{"compound": "monoclinic Al1 In1 N1 Sb1", "space_group": "P2₁/m", "method": "DFT (PBEsol)", "formation energy [eV per atom]": -0.28}
{"compound": "Ti2SiWC4", "space_group": "P3m1", "method": "v2-sregTM", "density of states within about 0.2 eV of the Fermi energy [states/eV per atom]": 0.272}
{"compound": "OII-hafnium dioxide", "method": "DSH", "calculated bandgap [eV]": 5.54, "measured": "HfO2 (monoclinic, P21/c): band gap 6.0 eV (approximate)"}
{"compound": "trigonal Fe₂Si (diiron silicide)", "space_group": "P-3m1", "system": "-1.6% [0001] uniaxial strain", "method": "HSE12", "magnetic moment [μB per atom]": 1.53}
{"compound": "tetragonal Cu1 Ga2 Na1 Te4", "space_group": "I-42m", "method": "PET-OMat-S (machine-learned potential)", "Voigt–Reuss–Hill shear modulus [GPa]": 11.49, "E_Hill [GPa]": 30.99, "second-order elastic constant C11 [GPa]": 44.30, "second-order elastic constant C12 [GPa]": 29.94, "second-order elastic constant C13 [GPa]": 27.54, "second-order elastic constant C33 [GPa]": 49.34}
{"compound": "L12 TiPd₃", "system": "under biaxial strain of -1.2% in the (111) plane", "method": "r2SCAN meta-GGA", "volume per atom [Å³/atom]": 14.5, "measured": "unstrained TiPd3 (Pm-3m): volume 13.94 Å³/atom (diffraction)"}
{"compound": "tetragonal Al4 Cu1 Rh3", "space_group": "P4/mmm", "method": "MS1", "calculated bandgap [eV]": 0.00}
{"compound": "FeB-type titanium monoboride", "system": "+4.5% [100] uniaxial strain", "method": "BEEF-vdW", "calculated bandgap [eV]": 0.00, "measured": "unstrained TiB (Pnma): band gap 0 eV (a metal, no gap)"}
{"compound": "tetragonal MnB (manganese monoboride)", "space_group": "I4₁/amd", "method": "AM05", "density of states within about 0.2 eV of the Fermi energy [states/eV per atom]": 0.736, "electron spin polarization in an energy window around E_F [%]": 25.78, "highest spin magnetic moment among all atomic sites [Bohr magnetons]": 1.803}
{"compound": "tetragonal Y₂O₂Te (yttrium oxytelluride)", "space_group": "I4/mmm", "system": "under biaxial strain of -1% in the (110) plane", "method": "PET-OMat-S (machine-learned potential)", "volume per atom [Å³/atom]": 19.1}
{"compound": "monoclinic Ca1 Cd2 S3", "space_group": "C2/m", "method": "HSE12", "lowest zone-centre optic mode frequency (negative when imaginary) [cm-1]": 67.47}
{"compound": "TiCo", "space_group": "Pm-3m", "method": "LDA (VWN)", "density of states within about 0.2 eV of the Fermi energy [states/eV per atom]": 1.348, "⟨v_F⟩ [10⁵ m/s]": 3.291, "highest spin magnetic moment among all atomic sites [Bohr magnetons]": 0.000}